First-principles data

compound	space group	case	functional	remark	calculated band gap [eV]	experiment
MoWS2Se2	P-6m2, hexagonal	ε_biax = +3% in the (0001) plane, all other strains zero	PBE+D3(BJ)	doubtful: the gap is so narrow that the bands may be crossed or inverted	0.10	MoWS2Se2 (alloy, P63/mmc): optical gap 1.74 eV (nanostructure, UV-Vis absorbance)
Ga2NP	P3m1, trigonal	-	PBE+D3	-	0.00	-